DFT results

We ran revPBE on BiMn2Cl in P3m1 (at a pressure of 1.5 GPa) (remark: doubtful: the gap is so narrow that the bands may be crossed or inverted) and found that its computed minimum direct band gap is 0.208 eV.
When unstrained TiO2 (anatase, I41/amd) is measured, the smallest direct gap is 3.5 eV. We ran PBE on TiO2 in Fm-3m (constrained to the ZrO2 lattice) and found that its computed minimum direct band gap is 1.450 eV.
We ran vdW-DF-cx on ordered Ge0.5Sn0.5O in P4mm and found that its computed minimum direct band gap is 1.741 eV.
When Ba2SrTi3O9 in P4mm (+1.6% biaxial strain in the (001) plane) is calculated with LDA, the computed minimum direct band gap is 1.875 eV.
When ordered GaP0.75As0.25 in Cm (-3% [010] uniaxial strain) is calculated with HSE06@PBE, the computed minimum direct band gap is 1.887 eV.
When rhombohedral perovskite CsGeCl3 ((0001) plane strained biaxially by -0.75%) is calculated with WC, the computed minimum direct band gap is 0.938 eV.
We ran PBE on ordered Ge1.5Si1.5N4 in C2 ((010) plane strained biaxially by -1.2%) and found that its computed minimum direct band gap is 2.947 eV.
Experiment gives SnO2 (P42/mnm) a band gap of 3.6 eV (300 K, optical). We ran HSE06 on SnO2 in C2/c and found that its computed minimum direct band gap is 2.554 eV.
We ran HSE06 on AlB3N3As in Pmm2 and found that its computed minimum direct band gap is 1.814 eV.
As measured, unstrained Ga2S3 (Cc) has a band gap of 2.8 eV. We ran PBE on Ga2S3 in R-3c ((0001) plane strained biaxially by +1.2%) and found that its computed minimum direct band gap is 0.386 eV.
We ran PBE+rVV10L on TiSnPb2O6 in R3m and found that its computed minimum direct band gap is 2.554 eV.
When SrZrO3 in Pm-3m (on the lattice of SrTiO3) is calculated with GW (G0W0 from LDA), the computed minimum direct band gap is 5.508 eV.
When GeZrSi2O8 in I-4 is calculated with PBE, the computed minimum direct band gap is 2.233 eV.
We ran optB88-vdW on MoWS3Se in P3m1 ((0001) plane strained biaxially by -1%) and found that its computed minimum direct band gap is 1.641 eV.
We ran r2SCAN on Be2CaAs2 in P-3m1 (+2% [0001] uniaxial strain) and found that its computed minimum direct band gap is 1.475 eV.
When antifluorite Na2Se is calculated with r2SCAN, the computed minimum direct band gap is 2.701 eV.
When Mo4SSe5Te2 in P3m1 ((0001) plane strained biaxially by -0.8%) is calculated with PBE0@PBE, the computed minimum direct band gap is 2.330 eV.
We ran HSE06@PBE on Al8P2As3Sb3 in P3m1 (+1.2% [0001] uniaxial strain) and found that its computed minimum direct band gap is 0.878 eV.
When Sn3TiS8 in R-3m (+2% strain along [1-100], no Poisson relaxation) is calculated with GLLB-SC, the computed minimum direct band gap is 1.454 eV.
When HfGeO4 in Cmmm ((001) plane strained biaxially by +3%) is calculated with HSE06@PBE, the computed minimum direct band gap is 3.436 eV.
In the lab, unstrained InN (P63mc) shows a band gap of 0.7 eV (approximate). When rock-salt InN in Fm-3m (on the lattice of ScN) is calculated with TPSS, the computed minimum direct band gap is 1.678 eV.
We ran LDA on In3Y2BN6 in Cm and found that its computed minimum direct band gap is 0.456 eV.
Experiment gives CuLaOS (P4/nmm) a band gap of 3.1 eV (298 K). We ran PBE0 on CuLaOS in P4/nmm and found that its computed minimum direct band gap is 3.581 eV.
When ordered AlP0.5As0.5 in R3m (+1% strain along [0001], no Poisson relaxation) is calculated with GW (G0W0 from PBE), the computed minimum direct band gap is 2.960 eV.